Relaxed structures from a DFT study of Nb on Al's site in AlF3 (R-3c)

They can include metastable forms and reference structures, such as a clean host or a free molecule. Learned potentials proposed many of the starting structures, and made any amorphous part.

A periodic cell (Al15F48Nb, charge +2), relaxed in r2SCAN with forces of up to 0.12 eV/Å left:
64
Lattice="-4.884 -8.4593 0 -9.768 0 0 -4.884 -2.8198 -8.323" pbc="T T T"
F -14.267 -9.886 -7.275
F -11.14 -8.171 -7.341
F -16.076 -8.078 -7.276
F -13.606 -7.415 -7.277
F -6.886 -5.563 -7.342
F -11.271 -3.184 -7.343
F -9.203 -9.839 -7.233
F -8.749 -7.36 -7.237
F -11.765 -5.66 -7.237
F -13.684 -4.028 -7.233
F -8.784 -3.899 -7.237
F -6.41 -3.052 -7.233
Al -14.649 -8.459 -6.241
Al -9.792 -8.336 -6.156
Al -12.088 -4.268 -6.156
Al -7.418 -4.314 -6.155
F -10.782 -9.545 -5.264
F -5.876 -4.566 -5.263
F -12.639 -2.807 -5.264
F -15.689 -9.501 -5.202
F -13.226 -8.839 -5.203
F -15.032 -7.036 -5.205
F -10.346 -6.982 -5.19
F -8.314 -5.472 -5.19
F -10.638 -4.467 -5.19
F -8.375 -8.748 -5.144
F -13.152 -5.289 -5.142
F -7.77 -2.882 -5.142
Al -14.65 -5.64 -4.163
Al -9.766 -5.64 -4.162
Al -12.207 -1.41 -4.163
Al -7.324 -1.41 -4.162
F -11.763 -8.397 -3.183
F -6.38 -5.991 -3.184
F -11.156 -2.532 -3.183
F -6.891 -8.473 -3.062
F -8.894 -6.813 -3.134
F -13.657 -6.714 -3.063
F -11.219 -5.808 -3.134
F -9.186 -4.298 -3.136
F -4.5 -4.243 -3.121
F -6.305 -2.441 -3.122
F -3.841 -1.778 -3.124
F -8.75 -1.734 -3.063
Al -12.116 -6.966 -2.168
Al -7.443 -7.012 -2.169
Al -9.739 -2.943 -2.17
Al -4.881 -2.82 -2.084
F -13.121 -8.226 -1.092
F -10.747 -7.379 -1.087
F -5.848 -7.251 -1.092
F -7.768 -5.619 -1.089
F -10.782 -3.919 -1.088
F -10.329 -1.441 -1.093
F -5.264 -1.393 -1.051
F -8.26 -8.095 -0.982
F -12.645 -5.714 -0.984
F -5.924 -3.864 -1.048
F -3.454 -3.2 -1.05
F -8.391 -3.109 -0.984
Al -12.208 -4.229 -0.001
Al -7.323 -4.23 -0.001
Nb -9.766 -0.001 -0.002
Al -4.882 0 -0.001

A periodic cell (Al15F48Nb, atomic moments summing to 1.7 μB), relaxed in r2SCAN:
64
Lattice="-4.884 -8.4593 0 -9.768 0 0 -4.884 -2.8198 -8.323" pbc="T T T"
F -14.256 -9.881 -7.272
F -11.158 -8.152 -7.324
F -16.077 -8.088 -7.272
F -13.616 -7.406 -7.272
F -6.893 -5.59 -7.326
F -11.24 -3.177 -7.318
F -8.745 -7.308 -7.237
F -11.723 -5.689 -7.237
F -8.83 -3.921 -7.239
F -9.113 -9.747 -7.14
F -13.649 -4.151 -7.14
F -6.538 -3.023 -7.148
Al -14.65 -8.459 -6.244
Al -9.754 -8.398 -6.197
Al -12.161 -4.27 -6.196
Al -7.381 -4.251 -6.199
F -15.686 -9.503 -5.214
F -10.782 -9.544 -5.234
F -13.229 -8.833 -5.212
F -15.037 -7.042 -5.211
F -10.265 -7.015 -5.198
F -8.323 -5.385 -5.2
F -5.87 -4.569 -5.244
F -10.708 -4.518 -5.198
F -12.642 -2.802 -5.241
F -8.356 -8.708 -5.085
F -13.127 -5.326 -5.085
F -7.808 -2.885 -5.087
Al -14.65 -5.64 -4.163
Al -9.766 -5.639 -4.163
Al -12.208 -1.41 -4.162
Al -7.324 -1.41 -4.163
F -11.723 -8.394 -3.238
F -6.405 -5.953 -3.24
F -11.176 -2.572 -3.24
F -6.89 -8.477 -3.084
F -8.824 -6.761 -3.128
F -13.661 -6.71 -3.082
F -11.209 -5.894 -3.126
F -9.267 -4.264 -3.127
F -4.495 -4.237 -3.115
F -6.303 -2.446 -3.113
F -3.846 -1.777 -3.111
F -8.75 -1.735 -3.091
Al -12.15 -7.028 -2.126
Al -7.37 -7.009 -2.129
Al -9.778 -2.881 -2.129
Al -4.882 -2.82 -2.081
F -12.993 -8.255 -1.177
F -5.883 -7.128 -1.185
F -10.419 -1.532 -1.185
F -10.702 -7.358 -1.086
F -7.809 -5.59 -1.089
F -10.787 -3.972 -1.089
F -5.915 -3.873 -1.054
F -3.454 -3.191 -1.054
F -5.276 -1.398 -1.054
F -8.291 -8.102 -1.007
F -12.639 -5.689 -0.999
F -8.373 -3.127 -1.002
Al -12.208 -4.23 -0.001
Al -7.324 -4.23 -0.001
Nb -9.766 -0.001 -0.002
Al -4.882 0 -0.001

A periodic cell (Al15F48Nb, charge -2, atomic moments summing to 1.6 μB), relaxed in r2SCAN with forces of up to 0.39 eV/Å left:
64
Lattice="-4.884 -8.4593 0 -9.768 0 0 -4.884 -2.8198 -8.323" pbc="T T T"
F -14.266 -9.905 -7.291
F -16.115 -8.119 -7.26
F -13.675 -7.417 -7.271
F -8.758 -7.326 -7.25
F -11.812 -5.681 -7.279
F -6.924 -5.63 -7.31
F -13.704 -3.996 -7.267
F -11.258 -3.163 -7.289
F -11.232 -8.09 -7.21
F -8.885 -3.964 -7.24
F -6.561 -3.071 -7.17
F -9.119 -9.804 -7.059
Al -14.686 -8.496 -6.252
Al -12.3 -4.256 -6.277
Al -9.766 -8.444 -6.221
Al -7.39 -4.244 -6.232
F -15.709 -9.586 -5.259
F -10.829 -9.577 -5.246
F -13.266 -8.85 -5.214
F -15.092 -7.092 -5.209
F -10.22 -7.059 -5.181
F -8.351 -5.357 -5.221
F -13.258 -5.325 -5.176
F -10.812 -4.612 -5.219
F -5.944 -4.608 -5.195
F -12.687 -2.841 -5.205
F -8.386 -8.736 -5.084
F -7.855 -2.885 -5.102
Al -7.347 -1.427 -4.17
Al -2.482 -1.447 -4.175
Al -9.733 -5.676 -4.131
Al -4.929 -5.681 -4.138
F -11.704 -8.435 -3.252
F -6.912 -8.537 -3.198
F -13.577 -6.732 -3.208
F -6.348 -6.036 -3.152
F -11.216 -2.583 -3.214
F -8.743 -6.714 -3.091
F -11.189 -5.946 -3.143
F -4.505 -4.252 -3.119
F -9.333 -4.218 -3.148
F -6.337 -2.492 -3.14
F -3.904 -1.806 -3.109
F -8.771 -1.727 -3.097
Al -12.162 -7.048 -2.136
Al -4.925 -2.853 -2.075
Al -9.805 -2.837 -2.092
Al -7.103 -7.219 -1.868
F -13.029 -8.221 -1.221
F -8.473 -8.262 -1.091
F -10.739 -7.386 -1.075
F -12.462 -5.64 -1.067
F -10.409 -1.541 -1.116
F -7.793 -5.659 -1.015
F -10.773 -3.947 -1.045
F -5.971 -3.846 -1.05
F -8.38 -3.179 -1.036
F -3.483 -3.192 -1.05
F -5.404 -1.462 -1.036
F -4.989 -6.168 -0.926
Nb -5.171 -8.083 -0.304
Al -7.353 -4.273 -0.006
Al -2.457 -4.241 -0.007
Al -4.941 -0.046 -0.01

A periodic cell (Al15F48Nb, charge +1, atomic moments summing to 0.9 μB), relaxed in r2SCAN with forces of up to 0.39 eV/Å left:
64
Lattice="-4.884 -8.4593 0 -9.768 0 0 -4.884 -2.8198 -8.323" pbc="T T T"
F -14.259 -9.883 -7.274
F -11.144 -8.159 -7.335
F -16.074 -8.085 -7.277
F -13.609 -7.416 -7.276
F -6.899 -5.584 -7.329
F -11.244 -3.18 -7.319
F -9.151 -9.804 -7.173
F -8.746 -7.348 -7.242
F -11.756 -5.672 -7.235
F -13.648 -4.036 -7.154
F -8.815 -3.912 -7.237
F -6.503 -3.04 -7.185
Al -14.649 -8.461 -6.243
Al -9.77 -8.375 -6.178
Al -12.12 -4.267 -6.171
Al -7.396 -4.272 -6.185
F -15.688 -9.502 -5.209
F -10.78 -9.541 -5.243
F -13.228 -8.836 -5.208
F -15.034 -7.039 -5.209
F -10.292 -7.002 -5.199
F -8.319 -5.412 -5.194
F -5.878 -4.571 -5.248
F -10.677 -4.498 -5.19
F -12.628 -2.809 -5.235
F -8.364 -8.735 -5.121
F -13.144 -5.308 -5.122
F -7.792 -2.882 -5.111
Al -14.65 -5.64 -4.163
Al -9.766 -5.64 -4.163
Al -12.208 -1.41 -4.163
Al -7.324 -1.41 -4.163
F -11.74 -8.398 -3.214
F -6.387 -5.972 -3.203
F -11.167 -2.545 -3.205
F -6.904 -8.471 -3.09
F -8.855 -6.782 -3.135
F -13.654 -6.707 -3.077
F -11.212 -5.868 -3.131
F -9.239 -4.277 -3.126
F -4.498 -4.24 -3.116
F -6.304 -2.442 -3.118
F -3.844 -1.778 -3.116
F -8.752 -1.738 -3.082
Al -7.412 -7.013 -2.155
Al -12.135 -7.007 -2.141
Al -9.761 -2.904 -2.147
Al -4.882 -2.818 -2.083
F -5.884 -7.243 -1.171
F -10.38 -1.475 -1.153
F -13.029 -8.239 -1.14
F -10.717 -7.368 -1.088
F -7.776 -5.607 -1.09
F -10.785 -3.931 -1.084
F -5.272 -1.396 -1.051
F -8.287 -8.1 -1.007
F -12.633 -5.695 -0.997
F -5.923 -3.863 -1.049
F -3.458 -3.194 -1.048
F -8.387 -3.119 -0.991
Al -12.207 -4.229 -0.001
Al -7.324 -4.23 -0.001
Nb -9.766 0 -0.001
Al -4.881 0 -0.001

A periodic cell (Al37F114Nb, charge +2), relaxed in r2SCAN with forces of up to 0.15 eV/Å left:
152
Lattice="0 0 -12.4844 7.326 9.8692 4.1615 12.21 -1.4099 -4.1615" pbc="T T T"
F 12.762 0.029 -15.553
Al 12.186 1.548 -14.457
F 11.196 0.34 -13.565
F 6.31 0.325 -13.535
F 8.757 1.042 -13.537
F 13.611 1.094 -13.489
F 11.718 2.894 -13.475
Al 4.891 -0.003 -12.484
Al 9.755 0.004 -12.467
Al 12.209 4.287 -12.434
F 10.787 -1.055 -11.451
F 3.394 -0.361 -11.467
F 10.202 1.42 -11.459
F 8.332 3.122 -11.472
F 5.89 3.885 -11.473
F 8.327 -0.348 -11.44
F 5.269 1.402 -11.448
F 3.429 3.148 -11.449
F 13.214 3.174 -11.433
F 10.771 3.929 -11.411
F 15.663 3.921 -11.434
F 12.65 5.672 -11.412
F 15.663 7.386 -11.419
F 18.013 8.218 -11.393
Al 4.867 2.834 -10.421
Al 9.757 2.826 -10.41
Al 14.652 2.832 -10.396
Al 12.214 7.071 -10.385
Al 16.986 6.96 -10.296
F 2.022 0.004 -9.404
F 6.867 0.014 -9.396
F 11.806 0 -9.356
F 3.85 1.765 -9.375
F 8.742 1.752 -9.374
F 6.297 2.513 -9.393
F 11.189 2.484 -9.367
F 4.452 4.242 -9.374
F 9.319 4.246 -9.373
F 6.319 5.978 -9.389
F 11.175 6.007 -9.358
F 11.767 8.473 -9.357
F 13.657 1.744 -9.347
F 14.196 4.214 -9.335
F 16.054 5.882 -9.313
F 8.711 6.75 -9.339
F 13.635 6.711 -9.334
F 16.667 8.421 -9.328
Al 7.275 1.438 -8.373
Al 2.452 1.419 -8.305
Al 12.207 1.423 -8.34
Al 4.877 5.635 -8.324
Al 9.769 5.631 -8.322
Al 14.602 5.61 -8.273
F 3.454 0.323 -7.298
F 8.237 0.316 -7.332
F 1.019 1.054 -7.29
F 5.863 1.091 -7.311
F 10.742 1.055 -7.319
F 2.862 2.831 -7.278
F 7.745 2.826 -7.312
F 12.607 2.807 -7.269
F 5.906 4.605 -7.287
F 10.761 4.566 -7.271
F 8.337 5.325 -7.288
F 13.181 5.3 -7.251
F 15.063 7.037 -7.27
F 5.317 7.11 -7.306
F 10.192 7.052 -7.256
F 13.192 8.784 -7.272
F 13.218 0.343 -7.242
F 15.631 4.543 -7.249
F 8.296 8.671 -7.231
Al 9.636 0.048 -6.35
Al 7.346 4.237 -6.26
Al 0 0 -6.242
Al 4.894 0.006 -6.249
Al 12.189 4.222 -6.224
Al 14.641 8.453 -6.235
Al 9.899 8.411 -6.134
F 11.24 -0.211 -5.253
F 6.343 -0.325 -5.212
F 14.219 1.349 -5.178
F 4.472 1.422 -5.214
F 9.344 1.407 -5.228
F 11.198 3.134 -5.195
F 6.354 3.159 -5.232
F 3.905 3.916 -5.235
F 8.774 3.893 -5.213
F 13.629 3.854 -5.197
F 11.791 5.633 -5.172
F 16.674 5.628 -5.206
F 6.929 5.653 -5.215
F 8.793 7.404 -5.166
F 13.672 7.368 -5.173
F 18.517 7.405 -5.195
F 6.317 8.116 -5.243
F 11.299 8.142 -5.152
F 16.082 8.135 -5.186
Al 4.933 2.849 -4.211
Al 9.767 2.828 -4.162
Al 14.659 2.824 -4.16
Al 17.084 7.04 -4.179
Al 7.329 7.036 -4.144
Al 12.26 7.021 -4.111
F 2.869 0.038 -3.156
F 5.901 1.748 -3.15
F 3.482 2.576 -3.17
F 7.769 -0.014 -3.127
F 10.825 1.709 -3.145
F 8.361 2.451 -3.126
F 13.216 2.481 -3.095
F 5.34 4.245 -3.149
F 10.216 4.212 -3.111
F 15.084 4.216 -3.11
F 13.239 5.946 -3.09
F 8.347 5.975 -3.117
F 5.879 6.715 -3.137
F 10.793 6.707 -3.11
F 15.685 6.694 -3.109
F 12.669 8.445 -3.088
F 7.729 8.459 -3.128
F 17.514 8.455 -3.08
Al 2.549 1.499 -2.188
Al 7.322 1.388 -2.098
Al 4.883 5.627 -2.088
Al 9.778 5.633 -2.074
Al 14.669 5.625 -2.063
F 1.523 0.241 -1.091
F 3.873 1.074 -1.065
F 6.886 2.787 -1.071
F 8.765 4.53 -1.073
F 6.321 5.285 -1.052
F 3.873 4.538 -1.05
F 13.646 4.574 -1.011
F 11.203 5.337 -1.012
F 16.106 5.311 -1.035
F 9.334 7.04 -1.025
F 14.267 7.057 -1.036
F 11.209 8.806 -1.044
F 16.142 8.82 -1.017
F 8.749 9.514 -1.033
Nb 0.001 -0.001 -0.002
Al 7.327 4.172 -0.05
Al 9.781 8.455 -0.017
Al 14.644 8.462 0
F 7.817 5.565 0.991
F 5.924 7.365 1.005
F 10.779 7.417 1.053
F 8.34 8.119 1.081
F 13.226 8.134 1.051
Al 7.35 6.911 1.973
F 6.773 8.43 3.069

A periodic cell (Al37F114Nb, atomic moments summing to 1.7 μB), relaxed in r2SCAN with forces of up to 0.11 eV/Å left:
152
Lattice="0 0 -12.4844 7.326 9.8692 4.1615 12.21 -1.4099 -4.1615" pbc="T T T"
F 12.84 0.118 -15.444
Al 12.224 1.481 -14.5
F 6.326 0.327 -13.516
F 11.185 0.356 -13.52
F 8.753 1.052 -13.522
F 11.745 2.863 -13.5
F 13.635 1.159 -13.412
Al 4.877 0.005 -12.484
Al 9.755 -0.002 -12.466
Al 12.21 4.258 -12.464
F 3.425 -0.362 -11.457
F 8.332 3.14 -11.454
F 5.892 3.883 -11.454
F 10.784 -1.057 -11.439
F 8.327 -0.317 -11.41
F 5.283 1.406 -11.433
F 10.188 1.417 -11.443
F 3.44 3.163 -11.44
F 13.226 3.174 -11.441
F 10.771 3.917 -11.436
F 15.666 3.902 -11.441
F 12.639 5.658 -11.434
F 15.596 7.353 -11.403
F 17.892 8.234 -11.287
Al 4.87 2.829 -10.405
Al 9.766 2.83 -10.407
Al 14.66 2.826 -10.399
Al 12.211 7.066 -10.402
Al 17.023 7.022 -10.335
F 2.039 0.006 -9.359
F 6.879 0.008 -9.373
F 11.803 0.003 -9.371
F 3.858 1.764 -9.363
F 8.748 1.763 -9.365
F 13.648 1.756 -9.362
F 6.302 2.496 -9.372
F 11.217 2.501 -9.398
F 4.446 4.228 -9.354
F 9.338 4.241 -9.367
F 14.212 4.224 -9.354
F 6.314 5.905 -9.403
F 11.184 5.999 -9.373
F 8.725 6.723 -9.351
F 13.633 6.708 -9.351
F 11.783 8.474 -9.37
F 16.067 5.922 -9.333
F 16.599 8.408 -9.247
Al 2.446 1.422 -8.306
Al 7.302 1.424 -8.343
Al 12.202 1.419 -8.339
Al 4.891 5.643 -8.322
Al 9.768 5.649 -8.323
Al 14.626 5.624 -8.301
F 10.699 1.107 -7.396
F 3.46 0.336 -7.285
F 8.277 0.323 -7.308
F 13.226 0.356 -7.288
F 1.02 1.058 -7.276
F 5.88 1.082 -7.293
F 7.743 2.825 -7.293
F 12.611 2.813 -7.282
F 15.641 4.549 -7.274
F 5.903 4.591 -7.272
F 10.771 4.554 -7.291
F 8.345 5.309 -7.279
F 13.198 5.296 -7.273
F 15.055 7.045 -7.276
F 5.299 7.082 -7.292
F 13.206 8.797 -7.279
F 2.89 2.815 -7.247
F 10.253 7.011 -7.242
F 8.336 8.559 -7.121
Al 9.714 0.046 -6.309
Al 0 0 -6.242
Al 4.894 -0.002 -6.246
Al 7.342 4.237 -6.245
Al 12.194 4.222 -6.24
Al 9.823 8.413 -6.176
Al 14.642 8.461 -6.238
F 11.2 -0.1 -5.363
F 6.33 -0.337 -5.205
F 4.481 1.415 -5.208
F 9.283 1.448 -5.242
F 14.237 1.377 -5.192
F 11.191 3.15 -5.205
F 6.338 3.163 -5.211
F 3.895 3.91 -5.211
F 8.764 3.905 -5.193
F 13.633 3.868 -5.212
F 6.925 5.646 -5.203
F 11.793 5.635 -5.191
F 16.646 5.644 -5.237
F 13.656 7.377 -5.191
F 18.516 7.401 -5.208
F 6.31 8.103 -5.197
F 11.259 8.136 -5.176
F 16.076 8.123 -5.2
F 8.837 7.352 -5.088
Al 4.91 2.835 -4.184
Al 9.768 2.81 -4.162
Al 14.645 2.816 -4.162
Al 17.09 7.037 -4.178
Al 7.334 7.04 -4.145
Al 12.234 7.035 -4.141
F 2.937 0.052 -3.237
F 3.469 2.538 -3.151
F 7.753 -0.015 -3.115
F 10.811 1.736 -3.133
F 5.903 1.752 -3.133
F 8.352 2.46 -3.111
F 13.222 2.554 -3.082
F 5.324 4.235 -3.13
F 10.198 4.218 -3.117
F 15.09 4.231 -3.13
F 8.319 5.959 -3.087
F 13.233 5.963 -3.113
F 5.888 6.704 -3.123
F 10.787 6.696 -3.119
F 15.678 6.695 -3.121
F 7.733 8.456 -3.113
F 12.657 8.451 -3.111
F 17.497 8.453 -3.125
Al 2.513 1.437 -2.15
Al 7.325 1.393 -2.082
Al 4.876 5.633 -2.085
Al 9.77 5.629 -2.078
Al 14.666 5.63 -2.079
F 1.644 0.225 -1.197
F 3.94 1.107 -1.081
F 6.897 2.802 -1.05
F 14.253 7.053 -1.052
F 11.209 8.777 -1.075
F 8.765 4.543 -1.049
F 3.87 4.557 -1.043
F 13.644 4.576 -1.03
F 6.31 5.285 -1.043
F 11.203 5.319 -1.031
F 16.096 5.296 -1.044
F 9.348 7.042 -1.041
F 16.111 8.821 -1.027
F 8.752 9.517 -1.046
Nb 0 -0.001 -0.001
Al 7.326 4.202 -0.02
Al 9.78 8.462 -0.018
Al 14.659 8.454 -0.001
F 5.901 7.301 0.928
F 7.791 5.596 1.016
F 10.783 7.407 1.038
F 8.35 8.103 1.036
F 13.21 8.133 1.032
Al 7.312 6.979 2.016
F 6.695 8.342 2.96

A periodic cell (Al37F114Nb, charge -1, atomic moments summing to 2.5 μB), relaxed in r2SCAN:
152
Lattice="0 0 -12.4844 7.326 9.8692 4.1615 12.21 -1.4099 -4.1615" pbc="T T T"
F 12.937 0.208 -15.464
Al 12.242 1.467 -14.526
F 6.342 0.323 -13.502
F 11.193 0.35 -13.53
F 8.757 1.053 -13.526
F 11.748 2.852 -13.502
F 13.636 1.185 -13.378
Al 4.871 0.01 -12.486
Al 9.766 -0.006 -12.482
Al 12.212 4.247 -12.475
F 3.441 -0.365 -11.453
F 10.787 -1.051 -11.436
F 8.337 -0.307 -11.401
F 5.29 1.408 -11.426
F 10.188 1.42 -11.449
F 8.334 3.146 -11.448
F 3.439 3.172 -11.433
F 13.226 3.174 -11.44
F 5.89 3.883 -11.448
F 10.772 3.917 -11.441
F 15.667 3.89 -11.444
F 12.637 5.656 -11.445
F 15.539 7.32 -11.392
F 17.771 8.281 -11.302
Al 4.867 2.829 -10.401
Al 9.772 2.827 -10.404
Al 14.661 2.819 -10.404
Al 17.029 7.049 -10.365
Al 12.21 7.068 -10.407
F 2.032 0.001 -9.369
F 6.878 0.008 -9.368
F 11.81 0.003 -9.371
F 3.858 1.759 -9.364
F 8.748 1.762 -9.367
F 13.65 1.757 -9.357
F 6.303 2.492 -9.363
F 11.229 2.496 -9.406
F 9.348 4.235 -9.365
F 14.219 4.224 -9.36
F 6.315 5.836 -9.416
F 11.192 5.991 -9.381
F 8.732 6.706 -9.354
F 13.636 6.71 -9.36
F 11.793 8.476 -9.374
F 4.434 4.216 -9.342
F 16.076 5.929 -9.341
F 16.576 8.397 -9.216
Al 2.437 1.414 -8.32
Al 7.311 1.42 -8.334
Al 12.204 1.409 -8.325
Al 4.9 5.645 -8.325
Al 14.636 5.632 -8.313
Al 9.771 5.655 -8.322
F 10.675 1.123 -7.431
F 3.462 0.336 -7.287
F 8.288 0.321 -7.306
F 13.225 0.35 -7.277
F 1.022 1.053 -7.276
F 5.883 1.078 -7.288
F 7.743 2.825 -7.286
F 12.616 2.81 -7.279
F 10.777 4.538 -7.304
F 5.9 4.582 -7.265
F 15.642 4.55 -7.278
F 8.353 5.303 -7.273
F 13.203 5.295 -7.284
F 15.058 7.046 -7.278
F 5.29 7.071 -7.292
F 13.216 8.802 -7.281
F 2.892 2.802 -7.24
F 10.312 6.977 -7.23
F 8.364 8.429 -7.14
Al 9.735 0.057 -6.282
Al 0 0 -6.242
Al 4.888 -0.007 -6.242
Al 7.342 4.239 -6.24
Al 12.194 4.221 -6.245
Al 9.802 8.402 -6.202
Al 14.648 8.466 -6.242
F 11.172 0.029 -5.344
F 9.224 1.483 -5.254
F 6.32 -0.343 -5.203
F 4.478 1.413 -5.206
F 14.246 1.388 -5.192
F 6.333 3.164 -5.2
F 11.183 3.157 -5.211
F 3.894 3.909 -5.206
F 8.759 3.921 -5.18
F 13.636 3.878 -5.219
F 6.92 5.649 -5.205
F 11.793 5.635 -5.198
F 16.644 5.658 -5.245
F 13.653 7.382 -5.197
F 18.514 7.406 -5.209
F 6.311 8.109 -5.207
F 11.248 8.138 -5.179
F 16.074 8.123 -5.197
F 8.861 7.336 -5.054
Al 4.9 2.828 -4.171
Al 9.765 2.804 -4.163
Al 14.636 2.814 -4.159
Al 12.225 7.039 -4.151
Al 17.099 7.045 -4.164
Al 7.332 7.051 -4.159
F 2.96 0.062 -3.269
F 7.742 -0.016 -3.11
F 5.9 1.75 -3.124
F 10.804 1.753 -3.13
F 3.459 2.53 -3.144
F 8.344 2.468 -3.103
F 13.221 2.623 -3.069
F 5.317 4.235 -3.124
F 10.187 4.225 -3.119
F 15.101 4.244 -3.142
F 8.306 5.963 -3.078
F 13.233 5.967 -3.121
F 5.885 6.702 -3.127
F 10.788 6.697 -3.117
F 15.678 6.701 -3.12
F 7.726 8.457 -3.113
F 12.658 8.451 -3.116
F 17.504 8.459 -3.116
Al 2.506 1.41 -2.119
Al 7.325 1.391 -2.077
Al 4.875 5.64 -2.081
Al 9.763 5.632 -2.08
Al 14.669 5.63 -2.084
F 1.765 0.178 -1.182
F 3.997 1.139 -1.092
F 16.097 5.287 -1.052
F 14.246 7.051 -1.059
F 11.199 8.766 -1.083
F 6.899 2.803 -1.04
F 8.764 4.543 -1.044
F 3.868 4.569 -1.041
F 13.645 4.577 -1.036
F 6.31 5.285 -1.044
F 11.201 5.313 -1.036
F 9.348 7.039 -1.035
F 16.095 8.824 -1.031
F 8.749 9.51 -1.048
Nb 0 0 0
Al 7.324 4.212 -0.01
Al 14.665 8.449 0.001
Al 9.77 8.465 -0.003
F 5.899 7.274 0.893
F 7.787 5.607 1.018
F 10.778 7.407 1.042
F 8.343 8.109 1.045
F 13.194 8.136 1.018
Al 7.294 6.992 2.042
F 6.599 8.251 2.979

A periodic cell (Al37F114Nb, charge +1, atomic moments summing to 0.9 μB), relaxed in r2SCAN with forces of up to 0.11 eV/Å left:
152
Lattice="0 0 -12.4844 7.326 9.8692 4.1615 12.21 -1.4099 -4.1615" pbc="T T T"
F 12.791 0.054 -15.496
Al 12.208 1.498 -14.483
F 6.322 0.326 -13.523
F 11.194 0.343 -13.539
F 8.756 1.051 -13.528
F 13.63 1.122 -13.456
F 11.741 2.87 -13.49
Al 4.887 0.004 -12.485
Al 9.757 0 -12.469
Al 12.21 4.267 -12.451
F 3.423 -0.352 -11.453
F 8.332 3.137 -11.461
F 5.891 3.885 -11.465
F 10.783 -1.056 -11.441
F 8.326 -0.329 -11.427
F 5.289 1.407 -11.441
F 10.189 1.419 -11.45
F 3.438 3.155 -11.445
F 13.22 3.174 -11.435
F 10.772 3.92 -11.424
F 15.665 3.908 -11.438
F 12.641 5.662 -11.424
F 15.619 7.366 -11.411
F 17.936 8.22 -11.346
Al 4.871 2.832 -10.414
Al 9.761 2.829 -10.407
Al 14.656 2.831 -10.396
Al 12.209 7.069 -10.394
Al 17.015 7.005 -10.331
F 2.042 0.006 -9.367
F 6.87 0.012 -9.385
F 11.802 0.002 -9.363
F 3.863 1.768 -9.361
F 8.742 1.759 -9.371
F 13.648 1.755 -9.355
F 6.303 2.507 -9.382
F 11.199 2.49 -9.376
F 4.454 4.239 -9.366
F 9.331 4.246 -9.369
F 6.314 5.954 -9.395
F 11.18 6.003 -9.363
F 11.778 8.475 -9.363
F 14.207 4.223 -9.347
F 16.063 5.915 -9.332
F 8.714 6.744 -9.342
F 13.631 6.711 -9.345
F 16.628 8.42 -9.291
Al 7.288 1.431 -8.358
Al 2.453 1.422 -8.301
Al 12.205 1.418 -8.335
Al 4.884 5.642 -8.322
Al 9.765 5.645 -8.323
Al 14.62 5.623 -8.294
F 3.462 0.336 -7.284
F 8.258 0.324 -7.32
F 13.221 0.349 -7.263
F 1.022 1.063 -7.276
F 5.872 1.086 -7.301
F 10.722 1.08 -7.347
F 2.878 2.826 -7.262
F 7.742 2.825 -7.301
F 12.61 2.815 -7.28
F 15.639 4.549 -7.267
F 5.902 4.592 -7.283
F 10.768 4.571 -7.281
F 8.34 5.314 -7.282
F 13.197 5.299 -7.264
F 10.209 7.043 -7.253
F 15.06 7.043 -7.276
F 5.309 7.093 -7.301
F 13.203 8.791 -7.28
F 8.335 8.689 -7.154
Al 9.673 0.036 -6.33
Al 7.341 4.235 -6.251
Al 0 0 -6.242
Al 4.895 0 -6.244
Al 12.195 4.225 -6.234
Al 9.863 8.424 -6.155
Al 14.64 8.459 -6.24
F 11.201 -0.229 -5.33
F 6.333 -0.332 -5.205
F 4.476 1.416 -5.208
F 9.327 1.417 -5.232
F 14.227 1.367 -5.184
F 11.196 3.145 -5.202
F 6.339 3.16 -5.22
F 3.896 3.91 -5.217
F 8.767 3.888 -5.203
F 13.633 3.867 -5.202
F 6.926 5.644 -5.205
F 11.794 5.634 -5.183
F 16.658 5.634 -5.222
F 13.664 7.374 -5.184
F 18.514 7.396 -5.208
F 6.315 8.11 -5.222
F 11.278 8.136 -5.165
F 16.074 8.123 -5.201
F 8.813 7.38 -5.138
Al 4.916 2.836 -4.191
Al 9.771 2.814 -4.162
Al 14.652 2.817 -4.163
Al 17.083 7.037 -4.183
Al 7.331 7.042 -4.149
Al 12.248 7.028 -4.127
F 2.908 0.04 -3.193
F 3.473 2.544 -3.152
F 7.758 -0.015 -3.122
F 5.904 1.749 -3.14
F 10.822 1.715 -3.143
F 8.356 2.456 -3.122
F 13.222 2.505 -3.089
F 5.329 4.236 -3.138
F 10.205 4.214 -3.116
F 15.082 4.22 -3.119
F 8.337 5.969 -3.108
F 13.233 5.952 -3.102
F 5.887 6.705 -3.13
F 10.794 6.701 -3.113
F 15.673 6.691 -3.123
F 12.665 8.447 -3.099
F 7.734 8.458 -3.121
F 17.494 8.453 -3.118
Al 2.52 1.454 -2.153
Al 7.326 1.39 -2.09
Al 4.88 5.629 -2.088
Al 9.775 5.631 -2.078
Al 14.665 5.627 -2.071
F 1.6 0.239 -1.138
F 3.917 1.094 -1.073
F 6.895 2.797 -1.061
F 8.764 4.539 -1.061
F 11.21 8.788 -1.058
F 3.871 4.551 -1.046
F 13.645 4.574 -1.02
F 6.316 5.285 -1.05
F 11.204 5.322 -1.024
F 16.098 5.305 -1.04
F 9.347 7.04 -1.035
F 14.247 7.052 -1.044
F 16.113 8.811 -1.032
F 8.753 9.515 -1.043
Nb 0.001 0 -0.002
Al 7.326 4.192 -0.033
Al 9.779 8.459 -0.016
Al 14.649 8.455 0
F 7.795 5.59 1.006
F 5.906 7.337 0.971
F 10.78 7.408 1.043
F 13.213 8.133 1.039
F 8.342 8.116 1.054
Al 7.328 6.961 1.998
F 6.744 8.405 3.012
